Simulation summary

compound, symmetry, case, lab value, theory, result
Cu2ZnGa2S5, Cm, -, -, HSE06 hybrid DFT, computed lowest direct band-gap energy E_dir 1.756 eV
Al1 Cu2 Ga4 In1 La2, Pmm2, using the La2Au2AlInGa4 cell parameters, -, r2SCAN meta-GGA, Debye temperature derived from elastic moduli 299.7 K
B12 Y1, Fm-3m, -, "band gap 0 eV (a metal, no gap)", r2SCAN-L, computed electronic band gap 0.00 eV
C1 N2 Zn1, R-3m, -, C1 N2 Zn1 (I-42d): band gap 4.32 eV (indirect gap), rev-vdW-DF2, computed electronic band gap 1.94 eV